Computed values

Compound; Space group; System; Functional; Remark; Calculated least direct gap [eV]; experiment
double perovskite barium gadolinium niobate; No. 87; -; r2SCAN0; -; 5.72; -
BaYb2CuO5; Pnma; -; B3LYP; -; 3.40; -
cesium triborate; No. 19; -; HSEsol; -; 7.25; optical gap = 7.42 eV (absorption edge)
Cs2 Hg1 S8 Sn3; No. 19; geometry: r2SCAN-rVV10; r2SCAN0; -; 3.51; band gap = 2.72 eV (orthorhombic)
cotunnite-type lead bromide; -; geometry: r2SCAN-rVV10; HSE06 with spin-orbit coupling; -; 3.52; band gap = 4.23 eV (from exciton spectrum)
CdI2-type zirconium diselenide; -; -; r2SCAN+rVV10; -; 1.34; smallest direct gap = 1.61 eV
molybdenum tribromide; No. 59; -; PBE0; -; 3.77; -
B3 Cd4 Lu1 O10; No. 8; geometry optimized with r2SCAN; HSE06 hybrid DFT; -; 3.87; -
Bi1 P2 S7 Tl2; No. 15; -; B3LYP; it relaxed far from the starting structure; 3.45; -
sodium hexatitanate; No. 12; geometry optimized with r2SCAN; PBEsol-1/2; -; 4.46; band gap = 3.5 eV (powder)
barium magnesium fluoride; No. 36; -; vdW-DF2; -; 6.77; optical gap = 9.5 eV (absorption onset from transmission and excitation spectra)
witherite (barium carbonate); -; -; HSEsol; -; 6.24; -
Bi1 Er1 O9 W2; No. 62; geometry optimized with r2SCAN; LC-ωPBE; 4f levels left out; 9.57; -
roquesite (copper indium sulfide); -; geometry optimized with r2SCAN; an optimally tuned hybrid with spin-orbit coupling; -; 1.26; band gap = 1.55 eV (bulk)
Bi1 Cd1 Cl1 O2; No. 11; geometry: r2SCAN-rVV10; HSE06 with spin-orbit coupling; -; 4.19; -
titanium trisulfide; No. 11; -; PBE+D3; -; 0.30; band gap = 0.9 eV (77 K, photocurrent spectroscopy)
As1 Cs3 Nb2 Se11; No. 9; geometry: r2SCAN-rVV10; CAM-B3LYP; -; 4.71; -
CdIn2S4; Fd-3m; -; HSE06 hybrid DFT; -; 2.39; smallest direct gap = 2.62 eV (300 K, absorption)
Ba6SbB3S12; P21/c; -; HSEsol; -; 3.27; -
In2BP3O12; P63/m; on the r2SCAN structure; HSE06 with spin-orbit coupling; -; 6.05; -
niningerite (magnesium sulfide); -; -; PBE0; -; 5.57; -
delafossite silver indium oxide; -; -; HSEsol; -; 2.61; smallest direct gap = 3.0 eV (3-layer polytype, powder, diffuse reflectance)
CaFeSi2O6; C2/c; -; MS2; -; 2.49; -
rock salt calcium sulfide; No. 225; -; optB86b-vdW; -; 3.13; smallest direct gap = 5.34 eV (NaCl structure, 2 K, at X)
rock salt rubidium fluoride; -; -; revTPSS; -; 6.05; band gap = 10.3 eV (rock salt, mostly low-temperature values)
cesium hydroxide; No. 36; -; HSEsol; -; 5.53; -
potassium tetracyanozincate; No. 227; -; HSEsol; -; 7.90; -
Ba1 Cu2 Ge1 S4; No. 152; -; PBE0; -; 3.17; band gap = 2.47 eV (powder)
calcium magnesium metasilicate diopside; -; -; revPBE; -; 4.92; -
Cs2SnI6; Fm-3m; on the r2SCAN+rVV10 structure; CAM-B3LYP; -; 3.20; -
α-MoO3; Pnma; on the r2SCAN+rVV10 structure; DD-r2SCANH with spin-orbit coupling; -; 4.80; MoO3 (orthorhombic alpha-MoO3, Pnma): smallest direct gap = 3.2 eV (nanostructure, diffuse reflectance spectroscopy)
Cd1 Cs1 Dy1 Se3; No. 63; -; vdW-DF2; 4f levels left out; 1.73; band gap = 2.57 eV (single crystal, (010) face)